DFT results

Q: What does r²SCAN give for HgAu2SiS3Se (space group #8) (remark: without LO-TO splitting)?
A: The top zone-centre optical mode is 503 cm-1.

Q: What does r²SCAN give for gadolinium rubidium thallium sulfide (Gd3RbTl2S6) (space group #12)?
A: The bulk elastic modulus is 47 GPa.

Q: What does LDA (VWN) give for manganese disulfide (MnS2) (space group #166)?
A: The net spin moment is 0.96 μB/atom.

Task: estimate the HSE12s result for ordered Sn0.5Ge0.5Se0.5Te0.5 (space group #99) (under 4.5 GPa pressure).
Answer: cell volume per atom 25.7 Å^3/atom

Q: What does GGA-PBEsol give for RbAgS (space group P-6m2)?
A: The bulk elastic modulus is 37 GPa.

Q: What does DFT-LDA give for intermetallic BaZnGa2Al (space group #119) ([001] axis strained uniaxially by -2%)?
A: The density of states within about 0.2 eV of the Fermi energy is 0.337 states/eV per atom, the elastic strain energy is 2.044 meV/atom and the σ_uniaxial (tensile > 0) is -1.422 GPa.

Q: What does r²SCAN-L give for AuSiP2 (space group P-4m2)?
A: The cell volume per atom is 19.6 Å^3/atom.

Q: What does PET-OMAD-S (machine-learned potential) give for cuprite (copper(I) oxide) ([111] axis strained uniaxially by +2.25%)?
A: The cell volume per atom is 12.5 Å^3/atom.
When unstrained Cu2O (Pn-3m) is measured, the volume is 12.96 Å³/atom (diffraction).

Q: What does r²SCAN+SOC give for intermetallic RuPb2 (space group #140)?
A: The density of states within about 0.4 eV of the Fermi energy is 0.834 states/eV per atom.

Q: What does HSE12s give for CrSi2-type tantalum digermanide (under 20 GPa pressure)?
A: The softest optical mode frequency at q = 0 (negative if unstable) is 78.69 cm-1.

Q: What does DSH give for ordered Sn0.5Si0.5PbO4 (space group #71)?
A: The calculated Eg is 2.34 eV.

Task: estimate the vdW-DF3-opt2 result for Al2Zn2Se3Te2 (space group #164).
Answer: cell volume per atom 25.1 Å^3/atom

Task: estimate the r²SCAN result for vanadium germanide (V7Ge) (space group #200).
Answer: cell volume per atom 13.3 Å^3/atom

Q: What does r²SCAN+rVV10 give for GaSn2SbS5 (space group #160) (remark: doubtful: it relaxed to a cell whose proportions differ from the given one's by over 8%)?
A: The cell volume per atom is 24.6 Å^3/atom.

Q: What does r²SCAN give for ordered Hg0.5Zn0.5Te (space group #115) ((001) in-plane biaxial strain of +1.5%)?
A: The cell volume per atom is 32.2 Å^3/atom.

Q: What does SOGGA11 give for MgFeF6 (space group R-3) (remark: doubtful: the average over energy may be far from the value at the Fermi level itself, and can even change the other way)?
A: The density of states within about 0.2 eV of the Fermi energy is 0.967 states/eV per atom.

Task: estimate the r²SCAN result for Al5N2As3 (space group #8).
Answer: cell volume per atom 16.8 Å^3/atom

Task: estimate the DD-r²SCANH result for TlNa2PS4 (space group #121).
Answer: calculated smallest direct gap 4.580 eV

Q: What does HSE give for Ru3CN2 (space group #38) (at the lattice parameters of Ta3CN2)?
A: The density of states within about 0.2 eV of the Fermi energy is 0.418 states/eV per atom.

Task: estimate the vdW-DF-cx result for intermetallic SrAg2GaSn (space group #107).
Answer: density of states within about 0.2 eV of the Fermi energy 0.428 states/eV per atom

Q: What does r²SCAN+D3(BJ) give for WVSe3Te (space group #156) (remark: without LO-TO splitting)?
A: The top zone-centre optical mode is 351 cm-1.

Q: What does DFT-LDA give for scandium indium zirconium carbide (ScInZr2C4) (space group #65) (at the lattice parameters of ScInZr2N4)?
A: The density of states within about 0.2 eV of the Fermi energy is 0.512 states/eV per atom.

Task: estimate the GGA-PBEsol result for ordered Cd0.25Zn0.75Se (space group #160) ((11-20) in-plane biaxial strain of +1.2%).
Answer: cell volume per atom 24.0 Å^3/atom

Q: What does r²SCAN+D3(BJ)-ATM give for Si2CGe (space group #115) (under 7.5 GPa pressure)?
A: The density of states within about 0.2 eV of the Fermi energy is 0.156 states/eV per atom and the mean Fermi speed is 4.886 10⁵ m/s.

Q: What does vdW-DF-cx give for tetragonal strontium carbide ((110) in-plane biaxial strain of +2.4%)?
A: The elastic strain energy is 9.789 meV/atom and the average in-plane stress (tensile positive) is 3.272 GPa.

Q: What does GGA-PBEsol give for Ga2AlZn3Y3La3 (space group #44)?
A: The polycrystalline longitudinal sound velocity is 4.188 km/s, the S-wave velocity of the polycrystalline material is 2.363 km/s and the θD from elastic constants is 271.5 K.

Task: estimate the GGA-PBEsol result for ordered K0.5Rb0.5AlSe2 (space group #6) (at the lattice parameters of KRbAl2S4).
Answer: softest optical mode frequency at q = 0 (negative if unstable) 34.62 cm-1, orientationally averaged electronic relative permittivity εr,∞ 4.115 and orientationally averaged refractive index in the long-wavelength limit 2.029

Q: What does LDA (VWN) give for intermetallic Na2SrMgBi2 (space group #115)?
A: The calculated Eg is 0.00 eV.

Q: What does GGA-PBEsol give for Ta5VC3 (space group P3m1)?
A: The bulk resistivity at room temperature is 23.2 μΩ cm.

Task: estimate the GGA-PBEsol result for ordered Mg0.25Zn0.75Se (space group #215).
Answer: calculated smallest direct gap 1.478 eV

Task: estimate the PET-OMat-S (machine-learned potential) result for bismuth oxyselenide (Bi2O2Se) (space group #139) ([100] axis strained uniaxially by +1%).
Answer: elastic strain energy 0.498 meV/atom and σ_uniaxial (tensile > 0) 0.572 GPa

Q: What does r²SCAN give for delta-Al3Pd2 (under 3 GPa pressure)?
A: The softest optical mode frequency at q = 0 (negative if unstable) is 154.6 cm-1.